With PBEsol, we obtain for the (10-10) facet of TiMn2O6 (space group P-31m, No. 162) (4.1 Å film) (remark: not the ground state) a largest local magnetic moment (spin contribution) of 1.626 μB.
With PBEsol, we obtain for the (010) facet of MnBiS2Cl (space group Pnma, No. 62) (7.7 Å film) (remark: not the ground state) a largest local magnetic moment (spin contribution) of 4.244 μB.
Calculations on BaMn2Bi2 (space group I4/mmm, No. 139) with HSE06 (remark: not the ground state) yield a largest local magnetic moment (spin contribution) of 4.486 μB. When it is measured, the ordered moment is 3.83 μB (ThCr2Si2-type, single crystal, for Mn, 4 K, single-crystal neutron diffraction).
Calculations on a fluorine-for-oxygen substitution (FO) (site 1 of 3) in keatite (silica) (1 in 24) with PBEsol (remark: doubtful: differences from other cells or methods may come from unequal k-meshes, smearings or other settings) yield a largest local magnetic moment (spin contribution) of 0.137 μB.